Formula	Space group	System	Theory	Calculated smallest direct gap [eV]	measured
Ba<sub>3</sub>GeS<sub>5</sub>	Pnma	on the r2SCAN+rVV10 structure	DD-r2SCANH with spin-orbit coupling	3.89	band gap = 3.0 eV (orthorhombic, single crystal)
KGaSnSe4	I222	on the r2SCAN+rVV10 structure	QSGW with the vertex	3.50	KGaSnSe4 (γ, cubic, Pa-3): band gap = 2.1 eV
rock-salt NaBr	Fm-3m	-	vdW-DF-cx	4.21	band gap = 7.5 eV (NaCl structure, approximate value)
CsYTe<sub>3</sub>O<sub>8</sub>	R-3	on the r2SCAN structure	LC-ωPBE	9.86	-
VOCl	Pmmn	on the r2SCAN+U+rVV10 structure	HISS	4.47	band gap = 2.0 eV (bulk)
B<sub>6</sub>P	R-3m	on the r2SCAN structure	QSGW with the vertex	3.80	-
NaInSe<sub>2</sub>	R-3m	on the r2SCAN structure	LC-ωPBE	6.53	-
α-V<sub>2</sub>O<sub>5</sub>	-	-	DFT-PBEsol	2.08	smallest direct gap = 2.3 eV (powder, diffuse reflectance)